Calculated properties

Q: What does PET-OMAD-S (machine-learned potential) give for rhombohedral Zr<sub>2</sub>Mn<sub>3</sub>Ga in R-3m (pressurized to 5 GPa)?
A: The average volume per atom is 13.9 Å3/atom.

Task: estimate the PET-OMAD-S (machine-learned potential) result for Nb3Ru in Pm-3n (+1% uniaxial strain along [111]).
Answer: average volume per atom 16.7 Å3/atom

Task: estimate the PET-OMat-S (machine-learned potential) result for tetragonal Lu<sub>2</sub>Cu<sub>2</sub>S<sub>5</sub> in P4<sub>2</sub>/m.
Answer: average volume per atom 19.5 Å3/atom

Q: What does PBE+U give for TaRuMn2O8 in Imm2?
A: The average volume per atom is 11.3 Å3/atom.

Q: What does DFT-PBEsol give for tetragonal ordered LaP<sub>0.5</sub>As<sub>0.5</sub> in P4/mmm?
A: The average volume per atom is 27.6 Å3/atom.

Q: What does GFN1-xTB (tight binding) give for trigonal Sn<sub>9</sub>Si<sub>2</sub>C in P3m1?
A: The average volume per atom is 27.9 Å3/atom.

Q: What does SevenNet-l3i5 (machine-learned potential) give for rhombohedral Co<sub>2</sub>Ru<sub>2</sub>Ni<sub>3</sub> in R3m?
A: The average volume per atom is 12.0 Å3/atom.

Task: estimate the hybrid DFT (HSE06) result for rhombohedral Ni<sub>5</sub>Sn in R32 (ferromagnetic order) (remark: doubtful).
Answer: average volume per atom 12.6 Å3/atom

Task: estimate the r2SCAN+D3(BJ) result for hcp Al (remark: doubtful: the k-mesh, or the interpolation on it, may be too coarse).
Answer: average volume per atom 15.7 Å3/atom
Measurements on Al (Fm-3m) find a volume of 16.41 Å³/atom (diffraction).

Task: estimate the DFT (r2SCAN) result for D022 VAl<sub>3</sub> (ε<sub>biax</sub> = +1% in the (110) plane).
Answer: average volume per atom 14.7 Å3/atom

Task: estimate the DFT (LDA) result for zinc-blende Si<sub>0.5</sub>Ge<sub>0.5</sub>.
Answer: average volume per atom 20.9 Å3/atom

Task: estimate the DFT-PBEsol result for δ′-NbN (pressure: 1.5 GPa, input prototype: NiAs).
Answer: average volume per atom 10.6 Å3/atom
In the lab, NbN (P63/mmc) at ambient pressure shows a volume of 10.55 Å³/atom (diffraction).

Task: estimate the DFT (r2SCAN) result for orthorhombic Sc<sub>4</sub>BiSe<sub>3</sub> in Pmmm (ε_[010] = -1.2%, uniaxial).
Answer: average volume per atom 21.9 Å3/atom

Q: What does DFT (r2SCAN) give for monoclinic MgPb<sub>2</sub>Sn<sub>3</sub>Te<sub>5</sub>Se in Cm?
A: The average volume per atom is 32.1 Å3/atom.

Q: What does SOGGA give for tetragonal Li<sub>2</sub>InGaSe<sub>4</sub> in I-42m?
A: The average volume per atom is 22.6 Å3/atom.

Q: What does PET-OMAD-S (machine-learned potential) give for Ag3In in I4/mmm (+0.8% uniaxial strain along [001])?
A: The average volume per atom is 17.8 Å3/atom.
In experiments on unstrained Ag3In (Pm-3m), the volume is 17.79 Å³/atom (diffraction).